Simulation summary

MgPtIn (space group F-43m) by HSE -> theoretical E_gap 0.00 eV
W3Al8, (100)-oriented film, t_film ≈ 13 Å, surface ∥ parent {320}_tet by HSE -> theoretical E_gap 0.00 eV
Mo2Sb3 (space group C2/m) by r2SCAN+SOC -> theoretical E_gap 0.00 eV
ScAuAgGa, (110)-oriented film, roughly 9 Å in thickness, outermost Ag sites occupied by Zn by BEEF-vdW -> theoretical E_gap 0.00 eV
Ni2Si (space group Pmmn), (010) surface, 9.4 Å film by HSE -> theoretical E_gap 0.00 eV; vs observed: bulk Ni2Si (Pnma): band gap 0 eV (metallic, no gap)
Ta4N3 (space group Fmmm) by HSEsol -> theoretical E_gap 0.00 eV
BiSb3Te6 (space group P21/m), (010) face, 6.4 Å slab by r²SCAN -> theoretical E_gap 0.18 eV; vs observed: bulk BiSb3Te6 (alloy, R-3m): band gap 0.17 eV (FTIR absorption edge)
LaTa2Si2C (space group P4/mmm) by HSE -> theoretical E_gap 0.00 eV
In3NP2 (space group Cmc21), (110) surface, 11.5 Å film by r²SCAN -> theoretical E_gap 1.05 eV
L12 Ni3Al, (311) face, 5.3 Å slab by HSE -> theoretical E_gap 0.00 eV; vs observed: bulk Ni3Al (Cu3Au type, Pm-3m): band gap 0 eV (a metal, no gap)
Tl2Pd3Se4 (space group Fmmm), (110) face, 10.8 Å slab by r²SCAN -> theoretical E_gap 0.28 eV
CuAgZnSiSe2Te2 (space group C2) by HSE -> theoretical E_gap 0.92 eV
GaAl2P3 (space group Cmc21), (110) face, 7.6 Å slab by HSE -> theoretical E_gap 2.64 eV
Rb4BeP2, (11-20)-oriented film, ~9 Å thick, indexed on the ordered crystal's axes, outermost Be replaced by Mg by HSEsol -> theoretical E_gap 0.84 eV
Mg4Ag3 (space group I4/mmm), (100) face, 5.0 Å slab by HSE -> theoretical E_gap 0.00 eV
Bi2Se2Te (space group Immm), (100) face, 10.6 Å slab by HISS+SOC -> theoretical E_gap 0.41 eV; vs observed: bulk Bi2Se2Te (alloy, R-3m): band gap 0.25 eV (ARPES at 10-80 K)